Computed values

compound, symmetry, system, observed, functional, remark, result
orthorhombic FeCoSi, Pnma, "+2.4% biaxial strain in the (010) plane, other dimensions held", -, hybrid DFT (HSE06), -, magnetic moment 1.27 μ_B/atom
rhombohedral Zr₂Ta₃Cr, R-3m, +2.4% uniaxial strain along [1-100], -, HSEsol, -, DOS within ~0.2 eV of EF 0.750 states/eV per atom
trigonal Ga₃In₄BN₈, P3m1, -, -, PET-OMat-S (machine-learned potential), without LO-TO splitting, ω_max(Γ) 1107 cm-1
CS2, Pnma, at 1.5 GPa, CS2 (Cmce) at ambient pressure: highest zone-centre phonon 1530 cm⁻¹ (ATR infrared), r2SCAN+D3(BJ), without LO-TO splitting, ω_max(Γ) 1571 cm-1
tetragonal Rb₃MnO₄, I-42m, -, -, DD-RSH-CAM, -, maximum atom-resolved spin moment 2.647 Bohr magnetons
orthorhombic Sr₂Pd₃O₅, Cmmm, at 15 GPa, -, DFT (r2SCAN), -, mean atomic volume 12.6 A^3/atom
FeCo3Si2, C2/m, at 7.5 GPa, -, hybrid DFT (HSE06), doubtful, DOS within ~0.2 eV of EF 0.093 states/eV per atom; DOS spin polarization near EF 100 %; maximum atom-resolved spin moment 3.307 Bohr magnetons
cubic AgTlVF₆, F-43m, -4.5% biaxial strain in the (111) plane, -, DFT-PBEsol, -, mean atomic volume 16.5 A^3/atom
triclinic C₈H₈O₂Te₂, P-1, -, -, HISS+SOC, -, theoretical Eg (direct) 0.903 eV
orthorhombic BaSrAu₂Sn, Imm2, Imm2 order with 47% unlike pairs, -, N12, -, theoretical bandgap 0.00 eV
AlGa2N3, Cmc21, "-4.5% uniaxial strain along [001], other dimensions held", "AlGa2N3 (alloy, P63mc): band gap 4.09 eV (film, photoluminescence peak)", DFT-PBEsol, -, theoretical Eg (direct) 2.821 eV
orthorhombic TaCo, Cmcm, -, -, DFT-PBEsol, -, DOS within ~0.2 eV of EF 0.530 states/eV per atom; average Fermi velocity 2.778 10⁵ m/s; isotropic shear modulus μ (Hill approximation) 94.83 GPa; Young's modulus (Voigt–Reuss–Hill average) 252.5 GPa; Poisson's ratio (Voigt–Reuss–Hill average) 0.331; polycrystalline longitudinal elastic wave velocity vl 5.122 km s⁻¹
tetragonal carborundum (SiC), I-4, -, SiC (phase not stated): Debye temperature 1150 K (300 K), DFT-PBEsol, -, θD from the mean sound velocity 1035 K
trigonal SnGe₄Si₇, P3m1, +3% biaxial strain in the (0001) plane, -, DFT (r2SCAN), -, strain energy per atom 22.11 meV per atom; half-trace of the in-plane stress tensor (compression negative) 5.194 GPa
cubic V₁₂GeAs₃, Fm-3, -, -, vdW-DF3-opt2, -, DOS within ~0.4 eV of EF 0.995 states/eV per atom
tetragonal V₃Zn₂, I4/mmm, -, -, DFT (r2SCAN), -, DOS within ~0.2 eV of EF 0.639 states/eV per atom
Co2CuAl, P4/mmm, -, -, RPA@PBEsol, doubtful: it includes the strain energy of another functional's geometry, ΔHf -0.11 eV per atom
monoclinic Tl₂PbBr₄, C2/m, -1.2% uniaxial strain along [100], -, DFT (r2SCAN), -, direction-averaged hole mass mh (harmonic mean) 0.463 m_e
cubic elemental iron (Fe), Fm-3m, spins tetrahedral, "Fe (γ, Fm-3m): ordered moment 0.7 μB (for Fe, neutron diffraction)", DFT-PBEsol, -, maximum atom-resolved spin moment 1.032 Bohr magnetons
TaVO5, Pmc21, +3% biaxial strain in the (001) plane, -, DFT-PBEsol, doubtful, direction-averaged hole mass mh (harmonic mean) 5.556 m_e
orthorhombic dicobalt carbide (Co₂C), Pnnm, "-2.25% uniaxial strain along [100], other dimensions held", -, DFT-PBEsol, "doubtful: the average over energy may be far from the value at the Fermi level itself, and can even change the other way", DOS within ~0.2 eV of EF 0.857 states/eV per atom
tetragonal CaCoAuSi₂, I-4m2, -, -, DFT-PBEsol, -, bulk modulus B 114 GPa
CaAlCl6, Fm-3m, -, -, DFT-PBEsol, -, DOS within ~0.2 eV of EF 1.004 states/eV per atom
orthorhombic In₄PAsSb₂, Pmm2, -, -, DFT-PBEsol, -, energy per atom referenced to the P-4m2 atomic arrangement -5.091 meV per atom